DFT results

ordered BeZnS1.6Te0.4 (Cm), substitutional Au impurity at the Zn site (Au_{Zn}) (site 3 of 5), 1 out of 10
functional: HSE
computed widest gap near the Fermi level: 1.506 eV
computed gap between filled and empty levels: 0.000 eV

Ga2Al2P3As (Cmm2), neutral P-on-As antisite, 32-atom cell
functional: DSH
computed widest gap near the Fermi level: 2.191 eV
computed gap between filled and empty levels: 2.191 eV

Cu3N (Pm-3m), Ca substituting for Cu, 1 in 24
functional: HSE
computed widest gap near the Fermi level: 0.709 eV
computed gap between filled and empty levels: 0.000 eV
lab value: undoped Cu3N (anti-ReO3, Pm-3m): optical gap 1.92 eV (UV-vis absorption)

Mg2CdHgSe4 (P3m1), Li substituting for Cd, 1 in 4
functional: HSE
computed widest gap near the Fermi level: 1.531 eV
computed gap between filled and empty levels: 0.000 eV

double perovskite GeLa2MgO6, substitutional W impurity at the La site (W_{La}), 1 out of 6
functional: r²SCAN
computed widest gap near the Fermi level: 2.174 eV
computed gap between filled and empty levels: 2.012 eV

Be2Sn2PAs3 (C2), Si substituting for P, 1 in 6
functional: HSE
computed widest gap near the Fermi level: 1.232 eV
computed gap between filled and empty levels: 0.000 eV

ordered In0.375Ga0.625N (Pm), neutral N-site vacancy (V_{N}) (site 6 of 8), 32 atoms/cell
functional: PBEsol+D3
computed widest gap near the Fermi level: 1.204 eV
computed gap between filled and empty levels: 0.000 eV

Hg3ZrSe2Br6 (P21/c), Al substituting for Hg (site 1 of 2), 16.7% Al
functional: DD-r²SCANH
computed widest gap near the Fermi level: 1.874 eV
computed gap between filled and empty levels: 1.538 eV
net spin moment of the cell: 1 μB
largest spin moment on one atom: 0.715 μB

Ag2GeSeTe2 (Cm), substitutional Br impurity at the Te site (Br_{Te}), 1 out of 12
functional: HSE
computed widest gap near the Fermi level: 0.306 eV
computed gap between filled and empty levels: 0.000 eV

cristobalite-type germania (P4_12_12), substitutional Sn impurity at the Ge site (Sn_{Ge}), 1 out of 8
functional: LDA+U
computed widest gap near the Fermi level: 3.060 eV
computed gap between filled and empty levels: 3.060 eV
lab value: undoped GeO2 (rutile, P42/mnm): band gap 4.68 eV (10 K, optical absorption)

Rb2Ag2ZrSe2Te2 (C2)
functional: DD-r²SCANH
computed widest gap near the Fermi level: 3.099 eV
computed gap between filled and empty levels: 3.099 eV

ordered In0.5Ga0.5S0.75Se0.25 (R3m), neutral Se-site vacancy (V_{Se}), 32 atoms/cell
functional: r²SCANh
computed widest gap near the Fermi level: 1.093 eV
computed gap between filled and empty levels: 1.093 eV

copper titanate (P-1), neutral Ti-site vacancy (V_{Ti}), 30 atoms/cell
functional: HSE
remark: doubtful
computed widest gap near the Fermi level: 1.396 eV

Pb7S3Se4 (C2/m), neutral Se-on-S antisite (site 2 of 2), 28-atom cell
functional: B3LYP
computed widest gap near the Fermi level: 1.249 eV
computed gap between filled and empty levels: 1.249 eV

AlCuSSe (Cc)
functional: PBEsol0
computed widest gap near the Fermi level: 3.240 eV
computed gap between filled and empty levels: 3.240 eV

MgCd2Zn3Te6 (Cm), neutral Zn vacancy (site 3 of 3), 36-atom cell
functional: r²SCAN
computed widest gap near the Fermi level: 1.595 eV
computed gap between filled and empty levels: 0.000 eV

CdO3SnZn (P2_1/m), neutral Cd on the Sn site (Cd_{Sn}), 24 atoms/cell
functional: r²SCAN+D3(BJ)
computed widest gap near the Fermi level: 0.975 eV
computed gap between filled and empty levels: 0.975 eV

HfZrGe2O8 (Pm), neutral Zr-on-Hf antisite, 48-atom cell
functional: GGA-PBEsol
remark: doubtful: the cell isn't fully relaxed
computed widest gap near the Fermi level: 2.015 eV
computed gap between filled and empty levels: 2.015 eV

ordered GeS0.5Se0.5 (P3m1), neutral Se-site vacancy (V_{Se}) (site 3 of 3), 48 atoms/cell
functional: HSE
computed widest gap near the Fermi level: 0.481 eV
computed gap between filled and empty levels: 0.481 eV
lab value: undoped GeS0.5Se0.5 (alloy, Pnma): band gap 1.28 eV (optical absorption)

akimotoite (magnesium metasilicate) (R-3)
functional: DD-r²SCANH
computed widest gap near the Fermi level: 10.25 eV
computed gap between filled and empty levels: 10.25 eV
lab value: MgSiO3 (enstatite, Pbca): band gap 8.8 eV (300 K, normal-incidence specular reflectance)

ScMnF5 (C2/c), neutral F vacancy (site 1 of 3), 28-atom cell
functional: HSE
computed widest gap near the Fermi level: 2.246 eV
computed gap between filled and empty levels: 2.246 eV
net spin moment of the cell: 19 μB
largest spin moment on one atom: 4.379 μB

BaO8Si2U (Cmcm), neutral O interstitial (O_{i}), 24 atoms/cell
functional: DD-r²SCANH
remark: doubtful
computed widest gap near the Fermi level: 2.987 eV
net spin moment of the cell: 2 μB

Co2Rb2RhS4 (Fmmm)
functional: GW (G0W0@r²SCAN)
computed widest gap near the Fermi level: 0.792 eV
computed gap between filled and empty levels: 0.792 eV

BaGa4O7 (Pmn2_1)
functional: r²SCAN+rVV10
computed widest gap near the Fermi level: 3.446 eV
computed gap between filled and empty levels: 3.446 eV